Simulation summary

* BaCuSeF [P4/nmm]: DFT-HSE06 V/N 20.7 A^3/atom
* RbCu3SSe [P3m1]: rev-vdW-DF2 V/N 25.5 A^3/atom
* InAl$_{2}$P$_{3}$ [I$\bar{4}$m2], under uniaxial strain of +1% in the [001] direction: DFT-PBEsol V/N 22.0 A^3/atom
* rock-salt TiN [Fm-3m], +0.5% biaxial strain in the (001) plane: DFT-r2SCAN V/N 9.6 A^3/atom; vs observed: unstrained TiN (Fm-3m): volume = 9.49 Å³/atom (diffraction)
* CuHg2GaTe2S2 [P1]: PET-OMat-S (machine-learned potential) V/N 27.1 A^3/atom
* ordered Bi$_{2}$Te$_{2}$Se$_{0.5}$S$_{0.5}$ [P2/m]: DFT (LDA) V/N 30.4 A^3/atom
* MoZr$_{3}$Nb$_{2}$N$_{6}$ [P$\bar{6}$m2]: DFT-HSE06 V/N 11.0 A^3/atom
* CrGaS3 [Cmc21]: rVV10 V/N 19.8 A^3/atom
* beta-V2O5 [P21/m], +1.2% biaxial strain in the (001) plane: PET-OMAD-S+D3(BJ) (machine-learned potential) V/N 11.1 A^3/atom; vs observed: unstrained V2O5 (Pmmn): volume = 12.65 Å³/atom (diffraction)
* MnAgZnIn [P4mm]: DFT-r2SCAN V/N 16.9 A^3/atom
* CsMg4PAs2 [P4/mmm], at 3 GPa: HISS V/N 24.1 A^3/atom
* ScGeSbSe$_{4}$ [R3m]: rVV10 V/N 25.9 A^3/atom